Computed values

formula  space group  case  theory  remark  result  observed
Pb4TeSe3  Pm-3m  -  DFT (PBEsol)  -  lattice constant a 6.201 Å  -
rutile chromium(IV) oxide  P42/mnm  -  WC  -  volume 9.3 Å³ per atom  volume 9.50 Å³/atom (diffraction)
trigonal ordered Ge0.125Si0.875  P3m1  Sn(Ge), 1 in every 4 substituted  DFT (r2SCAN)  -  substitution energy 0.72 eV  -
tetragonal chromium(III) tantalate(110) surface  I41md  9.3-Å-thick slab  DFT (r2SCAN)  -  mean distance to the nearest neighbour 1.901 Å; distance between the film's outermost nuclei 8.922 Å; shortest distance between two atoms 1.847 Å  -
Fe3CoPtNi  P4mm  -  DFT (r2SCAN)  -  density of states within about 0.4 eV of the Fermi level 0.630 states/eV per atom; spin polarisation near the Fermi level -58.92 %; largest spin moment on one atom 3.181 μB  -
rhombohedral dicesium oxide(11-20) surface  R-3m  10.7-Å-thick slab  DFT (LDA)  -  surface energy 0.43 J/m²  -
orthorhombic dibismuth triselenide  Pnma  -  PET-OMat-S (machine-learned potential)  -  energy of formation -0.35 eV per atom  Bi2Se3 (R-3m): formation enthalpy -145.5 kJ/mol, or -0.3016 eV/atom (298.15 K, selected average of experimental determinations)
rutile tin(IV) oxide  P42/mnm  Cl(O), 1 in every 32 substituted  DFT (PBEsol)  doubtful  substitution energy 3.13 eV  -